crystal; symmetry; system; method; remark; result; experiment
In3As2P; P3m1; -; PBE+D3; doubtful; "elastic constant C44 22.46 GPa; Poisson's ratio (Hill average) 0.301; Vickers hardness (empirical estimate) 3.800 GPa; longitudinal speed of sound in a polycrystal 4.136 km/s; transverse speed of sound in a polycrystal 2.206 km/s; elastic Debye temperature 241.3 K"; -
Sc2InGaO6; R3; -; DFT (LDA); -; calculated band gap 3.18 eV; -
bulk Janus 3R-MoSSe; -; (0001) plane strained biaxially by -3%; optB88-vdW; -; volume 19.1 Å³ per atom; -
Hf2Zr2N3; R3m; (10-10) plane strained biaxially by -0.75%; AM05; -; calculated band gap 0.00 eV; -
Ag2Ge2O3; R-3m; under 1.5 GPa; PET-OMAD-S (machine-learned potential); -; volume 13.9 Å³ per atom; -
NiAuSn8; C222; -; MACE-MPA-0 (machine-learned potential); without LO-TO splitting; highest zone-center phonon frequency 159 cm⁻¹; -
Zn2SeTe; P-4m2; -; DFT-PBE; -; volume 26.3 Å³ per atom; -
TiSn3S8; -; nanosheet; DFT-r2SCAN; -; ionization potential 6.81 eV; -
BaSrTi2O6; Imm2; (010) plane strained biaxially by +1.2%; DFT-PBE; -; "longest distance from Ba to its first shell of neighbours 3.027 Å; strain normal to the (010) plane -0.785 %"; -
GeO2; P42/mnm; on the lattice of TiO2; MACE-MPA-0+D3(BJ) (machine-learned potential); -; bulk modulus 127 GPa; unstrained GeO2 (P42/mnm): bulk modulus 259 GPa (single crystal, ultrasonics)
BiScO3; I4/mcm; -; mBJ; -; hole mass (harmonic mean over directions) 0.885 m_e; -
WMoTe4; Pmn2_1; (001) plane strained biaxially by +1%; optB88-vdW; doubtful: the cells may differ in a second way, such as a distortion that only some of them made, so their differences needn't come from the stated change; density of states within about 0.4 eV of the Fermi level 0.339 states/eV per atom; -
tetragonal TlSe; -; -; DFT (LDA); -; volume 26.1 Å³ per atom; volume 28.02 Å³/atom (diffraction)
HfWTi2Si4; Pm; -; WC; -; density of states within about 0.2 eV of the Fermi level 0.548 states/eV per atom; -
CdHg4SSe4; Imm2; -; mBJ; -; calculated smallest direct gap 0.362 eV; -
NbRhS4; -; nanosheet; DFT-HSE06; -; ionization potential 6.36 eV; -
SiGe5N8; Pm; +0.75% biaxial strain in the (010) plane; BLYP; doubtful; hole mass (harmonic mean over directions) 3.954 m_e; -
MgSn3O4; P4mm; -; vdW-DF-cx; -; mean electron effective mass 0.49 electron masses; -
rosiaite-type SrSb2O6; -; -; RPBE; -; volume 15.9 Å³ per atom; volume 14.35 Å³/atom (294 K, diffraction)
Ga2TeSe; P-6m2; P-6m2-ordered, unlike-pair fraction 5%; PBE+D3(BJ); -; volume 27.2 Å³ per atom; -
RuCuAl2; Cmme; uniaxial strain ε = -2.4% along [100]; DFT-PBEsol; -; "density of states within about 0.2 eV of the Fermi level 0.435 states/eV per atom; energy relative to the unstrained cell 7.957 meV/atom; uniaxial stress, positive in tension -8.466 GPa"; -
Bi2ZrWO8; C2; (010) plane strained biaxially by -2.4%; DFT-PBEsol; -; "longest distance from Zr to its first shell of neighbours 2.267 Å; strain normal to the (010) plane 2.428 %"; -
SnSi4C5; P3m1; uniaxial strain ε = +3% along [11-20]; DFT-PBEsol; -; calculated band gap 0.71 eV; -
K2SbNbO6; P4/mmm; (001) plane strained biaxially by -0.8%; PET-OMAD-S (machine-learned potential); -; "energy relative to the unstrained cell 2.094 meV/atom; mean in-plane stress, positive in tension -3.382 GPa"; -